Zn3Ta2O8 in C2/c by GW (G0W0 from r2SCAN) -> calculated band gap 5.81 eV [measured: band gap = 4.5 eV (powder, UV-Vis diffuse reflectance)]
AgBa₂O₂Cl in R-3m by DFT-r2SCAN -> calculated band gap 3.11 eV
Ga16PN15 in P3m1 by r2SCANh -> calculated band gap 2.09 eV
Ga27SbAs26 in F-43m by DFT-HSE06 -> calculated band gap 1.27 eV
CuCa₁₅S₁₆ in I4/mmm by DFT-HSE06 -> calculated band gap 1.52 eV
ordered In₀.₀₆₂₅Ga₀.₉₃₇₅N in P3m1 by r2SCANh -> calculated band gap 2.83 eV
Mg26FeO27 in Fm-3m by DFT-HSE06 -> calculated band gap 3.94 eV
Zr₂ON₂ in C2/m by QSGW -> calculated band gap 3.44 eV